First-principles data

LaAuGe in P63mc | r2SCAN+rVV10 | volume 23.6 Å³ per atom; vs lab value: volume 23.45 Å³/atom (diffraction)
VSi2 in Fddd, orthorhombic | r2SCAN | formation energy -0.43 eV per atom; vs lab value: VSi2 (P6222): formation enthalpy -30 kcal/mol (298 K)
Cr15Ta16O84(SO4) in R3m, rhombohedral | HSE06 | computed band gap 3.15 eV
MgZrN2 in I4_1/amd, tetragonal | r2SCAN | computed least direct gap 1.01 eV
Mg2GeSe4 in I-42m, tetragonal | G0W0 with spin-orbit coupling | computed band gap 3.70 eV; vs lab value: Mg2GeSe4 (orthorhombic, Pnma): band gap 2.02 eV (single crystal)
Pr2Pt5Cu5 in Pmmm, orthorhombic | r2SCAN (remark: 4f moments left out) | magnetic moment 0.00 μB per atom
ScHf3N in Pmn2_1, orthorhombic | r2SCAN | volume 18.7 Å³ per atom
MgP4 in P21/c | r2SCAN | volume 19.7 Å³ per atom; vs lab value: volume 19.46 Å³/atom (diffraction)
BaSrZnP2 in Cmc21 | HSE06 | computed band gap 0.62 eV
Ga2TeS2 in I4_1md, tetragonal | r2SCAN | depth of the self-trapped hole's level 0.34 eV | hole self-trapping energy 0.088 eV
NbFeP in Pnma, orthorhombic, (013) surface, NSP calculation | r2SCAN | surface energy 2.55 J/m²
monoclinic AlNbO4 | r2SCAN | depth of the self-trapped electron's level 1.20 eV | electron self-trapping energy 0.38 eV